{"compound": "MnHgTe2", "space_group": "R3m", "method": "DFT-PBE", "remark": "not the ground state", "magnetic moment [μB per atom]": 1.24}
{"compound": "CoRuBa2O6", "space_group": "P3m1", "method": "PBE+U", "magnetic moment [μB per atom]": 0.36}
{"compound": "Fe2CaSi4O12", "space_group": "C2", "method": "DFT-r2SCAN", "remark": "not the ground state", "magnetic moment [μB per atom]": 0.53}
{"compound": "VW3S2Se6", "space_group": "P3m1", "method": "PBE+D3(BJ)", "magnetic moment [μB per atom]": 0.07}
{"compound": "CdMnO2", "space_group": "P4/mmm", "method": "DFT (LDA)", "remark": "not the ground state", "magnetic moment [μB per atom]": 1.24}
{"compound": "GaV6Ge", "space_group": "Pm-3", "method": "DFT-PBEsol", "magnetic moment [μB per atom]": 0.16}
{"compound": "WVO5", "space_group": "Amm2", "method": "DFT (LDA)", "magnetic moment [μB per atom]": 0.08}
{"compound": "Mn4LuSi2", "space_group": "P4_2/mnm", "method": "DFT-PBE", "magnetic moment [μB per atom]": 0.00}
{"compound": "Al2FeRu", "space_group": "P4/mmm", "system": "at 4 GPa", "method": "optB86b-vdW", "remark": "doubtful", "magnetic moment [μB per atom]": 0.20}
{"compound": "CuCoNb2", "space_group": "P4/mmm", "method": "DFT-PBEsol", "magnetic moment [μB per atom]": 0.42}
{"compound": "Nb4VN5", "space_group": "I4/mmm", "system": "+3% biaxial strain in the (100) plane", "method": "DFT-PBEsol", "magnetic moment [μB per atom]": 0.14}
{"compound": "half-Heusler BiPtHo", "method": "DFT-r2SCAN", "magnetic moment [μB per atom]": 1.26}
{"compound": "FeAgK2F6", "space_group": "Fm-3m", "system": "+1% uniaxial strain along [111]", "method": "DFT-PBE", "remark": "not the ground state", "magnetic moment [μB per atom]": 0.50}
{"compound": "NbVO4", "space_group": "P-4m2", "method": "DFT-r2SCAN", "magnetic moment [μB per atom]": 0.33}
{"compound": "AlFeLa2O6", "space_group": "P4/mmm", "method": "PBE+U", "remark": "doubtful", "magnetic moment [μB per atom]": 0.50}
{"compound": "SrRuO3 (monostrontium ruthenate)", "space_group": "I4/mcm", "system": "+1.5% biaxial strain in the (001) plane, other dimensions held", "measured": "unstrained SrRuO3 (orthorhombic): saturation moment per atom = 0.28 μB (low temperature)", "method": "DFT-PBEsol", "magnetic moment [μB per atom]": 0.33}
{"compound": "Co5Fe6V", "space_group": "Cmmm", "system": "+2.25% shear strain between [100] and [010]", "method": "revPBE", "remark": "doubtful", "magnetic moment [μB per atom]": 1.91}
{"compound": "Fe3Se4", "space_group": "C2/m", "system": "+1.6% biaxial strain in the (010) plane, other dimensions held", "measured": "unstrained Fe3Se4 (C2/m): saturation moment per atom = 0.1671 μB (powder, experimental value quoted from Tewari 2020)", "method": "DFT-PBEsol", "magnetic moment [μB per atom]": 0.59}
{"compound": "VInS2Se2", "space_group": "Cm", "system": "+0.75% uniaxial strain along [001]", "method": "PBE+D3(BJ)", "magnetic moment [μB per atom]": 0.33}
{"compound": "gamma-elemental iron", "measured": "Fe (fcc, Fm-3m): saturation moment per atom = 2.5 μB (film, metastable fcc, epitaxial, high-spin, lattice constant 3.65 A)", "method": "DFT-PBE", "remark": "not the ground state", "magnetic moment [μB per atom]": 1.01}
{"compound": "Sn2FeBaO6", "space_group": "P4/mmm", "method": "DFT-PBEsol", "magnetic moment [μB per atom]": 0.40}
{"compound": "CoScBaF7", "space_group": "C2/c", "method": "PBE+U", "magnetic moment [μB per atom]": 0.30}
{"compound": "Cu3Au-type Zn3Mn", "system": "spins alternating (110) planes", "method": "DFT-PBE", "magnetic moment [μB per atom]": 0.00}
{"compound": "hexagonal close-packed nickel", "system": "+3% biaxial strain in the (0001) plane", "measured": "unstrained Ni (Fm-3m): saturation moment per atom = 0.605 μB (absolute saturation)", "method": "DFT-PBEsol", "magnetic moment [μB per atom]": 0.64}
{"compound": "FeVS2F2", "space_group": "Pmm2", "method": "rev-vdW-DF2", "magnetic moment [μB per atom]": 0.53}
{"compound": "Al3CoIr2", "space_group": "C2/m", "method": "DFT-PBEsol", "magnetic moment [μB per atom]": 0.02}
{"compound": "SnZnNiCo", "space_group": "P4mm", "system": "-2.4% biaxial strain in the (001) plane", "method": "DFT-PBE", "magnetic moment [μB per atom]": 0.18}
{"compound": "Sr2MnFe2O6", "space_group": "C2/m", "method": "PBE+U", "magnetic moment [μB per atom]": 1.18}
{"compound": "Fe2BiAlO6", "space_group": "R3", "system": "+1.5% uniaxial strain along [0001]", "method": "SCAN", "magnetic moment [μB per atom]": 0.00}
{"compound": "Ni3Pd2PtCo2", "space_group": "Pmm2", "method": "DFT-PBEsol", "magnetic moment [μB per atom]": 0.88}
{"compound": "ZnV8Li3O16", "space_group": "P-4m2", "method": "PBE+U", "magnetic moment [μB per atom]": 0.00}
{"compound": "layered Li2MnO3", "space_group": "C2/m", "method": "DFT-PBEsol", "magnetic moment [μB per atom]": 0.00}